Calculated properties

Ca4AsSe2Cl [I4/mmm] was studied in DSH, where its theoretical band gap equals 2.83 eV.
Within HSEsol, CuAuMg6Zn4 [Imm2] is found to have a theoretical band gap of 0.00 eV.
Within PBEsol, CsVP2 [Fd-3m] is found to have a lowest optical phonon at the zone centre (negative if imaginary) of 21.51 cm⁻¹.
Within AM05, ScAuS2 [R3m] is found to have a theoretical band gap of 0.44 eV.
LaNiRuSn2 [I-4m2] was studied in r²SCAN, where its formation energy equals -0.41 eV per atom.
BaCaCuGa [R3m] was studied in r²SCAN, where its resistivity at 300 K equals 61.6 μΩ cm.
Within HSE06, Y3LuO [Pm-3m] is found to have a theoretical band gap of 0.00 eV.
Ba2CaLaSb2 [P-4m2] was studied in HSE06, where its formation energy equals -0.93 eV per atom.
ordered LiTa0.5Nb0.5O3 [Amm2] (biaxially strained by +1% in the (001) plane) was studied in vdW-DF2, where its volume equals 14.9 Å³ per atom.
Within PBEsol, hcp silver [P6_3/mmc] is found to have a density of 10.73 g/cm³, a mean distance to the nearest neighbour of 2.867 Å, a lattice constant a of 2.870 Å, a lattice constant c of 4.679 Å and a mean distance from the Ag site to its 12 nearest neighbours of 2.868 Å. Experiment gives it a = 2.93, c = 4.79 Å (diffraction). Experiment gives Ag (Fm-3m) a density of 10.51 g/cm³ (99.9% Ag).
ordered Sn0.2Ge0.8S0.2Se0.8 [R3m] was studied in r²SCAN (remark: doubtful: it relaxed to a cell whose proportions differ from the given one's by over 8%), where its lowest optical phonon at the zone centre (negative if imaginary) equals 34.81 cm⁻¹.
Within PET-OMAD-S (machine-learned potential), BeCd3SeTe3 [Cm] is found to have a formation energy of -0.38 eV per atom.